{"formula": "YIn3S6", "sg": "R3", "xc": "DFT (r2SCAN)", "mean atomic volume [Å3/atom]": 23.1}
{"formula": "triclinic RhCa16Si7O32", "sg": "P1, No. 1", "xc": "DFT (r2SCAN)", "ΔEf [eV atom⁻¹]": -3.16}
{"formula": "orthorhombic HgSO4", "sg": "Pmn21, No. 31", "experiment": "formation enthalpy = -704.17 kJ/mol, or -1.2164 eV/atom (298 K)", "xc": "DFT (r2SCAN)", "ΔEf [eV atom⁻¹]": -1.14}
{"formula": "monoclinic Ga2Ge2O7", "sg": "C2/c, No. 15", "xc": "hybrid DFT (HSE06)", "calculated smallest valence-to-conduction band separation at the same k-point [eV]": 4.73, "calculated energy gap including spin-orbit interaction [eV]": 4.73, "calculated density [g/cm³]": 4.92, "signed distance to the hull of all other phases (positive above) [meV/atom]": 14}
{"formula": "tetragonal Zn8CdMg7Si16As32", "sg": "I-4, No. 82", "xc": "r2SCANh", "ΔEf [eV atom⁻¹]": -0.34}
{"formula": "orthorhombic TiGe", "sg": "Pnma, No. 62", "xc": "r2SCAN+rVV10", "average vacancy-set energy [eV]": 1.78}
{"formula": "tetragonal Pt2BaS3", "sg": "P41212, No. 92", "case": "face: (1 1 0)", "xc": "a search for surface states (r2SCAN)", "remark": "a learned potential puts a cut that couldn't be used 0.10 J/m² lower", "calculated combined extension of occupied and unoccupied surface states into the gap [eV]": 0.94, "calculated in-gap extent of occupied surface states above the bulk VBM [eV]": 0.17, "calculated in-gap extent of unoccupied surface states below the bulk CBM [eV]": 0.77}
{"formula": "La2MgIrO6", "sg": "P21/c", "xc": "DFT (PBEsol)", "ΔEf [eV atom⁻¹]": -2.59}
{"formula": "Sc4ZrN5", "sg": "Immm", "case": "(105) surface", "xc": "DFT (r2SCAN)", "E_surf [J/m^2]": 1.43}
{"formula": "trigonal PtRb2C2", "sg": "P-3m1, No. 164", "xc": "hybrid DFT (HSE06)", "calculated smallest valence-to-conduction band separation at the same k-point [eV]": 1.79}
{"formula": "monoclinic Hf2Lu2O7", "sg": "C2/m, No. 12", "case": "pH: 7", "xc": "a Pourbaix diagram (r2SCAN, with tabulated energies of ions and oxides)", "thermodynamic driving force for aqueous decomposition at pH 7 and a potential of 1.23 V [eV atom⁻¹]": 0.19, "proportion of atoms other than O and H forming aqueous or gaseous species at 1.23 V and pH 7 [%]": 50, "volume ratio of oxygen-containing solid products to the parent phase at pH 7 and 1.23 V": 0.4}
{"formula": "tetragonal Pt2NiFe", "sg": "P4/mmm, No. 123", "case": "(111) slab", "xc": "DFT (r2SCAN)", "work function [eV]": 5.15}